Computed values

BaHgAsH (P4/nmm), -1.5% biaxial strain in the (001) plane, other dimensions held; HSE06 (remark: doubtful: it relaxed to a cell whose proportions differ from the given one's by over 8%; without LO-TO splitting); highest phonon wavenumber at q = 0 (without LO–TO splitting) 791 cm^-1
wurtz-stannite Cu₂CdSiS₄, under uniaxial strain of -0.75% in the [010] direction; r2SCAN; a-axis lattice constant 7.636 Å; cell parameter along the b axis 6.392 Å; cell length c 6.247 Å; calculated density 4.312 g/cm^3; mean nearest-neighbour distance 2.229 Å; minimum first-shell distance around Cu 2.290 Å; vs measured: Cu2CdSiS4 (Pmn21): a = 7.6, b = 6.48, c = 6.25 Å (diffraction, on the paper's own axes); unstrained Cu2CdSiS4 (low-temperature, orthorhombic, Pmn21): density 4.2621 g/cm³ (X-ray density)
WTiSi₂ (No. 44); HSE06; near-Fermi-level density of states (DOS, window half-width ≈ 0.2 eV) 0.263 states/eV per atom; Fermi velocity averaged over the Fermi surface 6.695 10⁵ m/s
RbAuSeTe₂ (No. 15); MACE-MPA-0 (machine-learned potential); average volume per atom 37.2 A^3/atom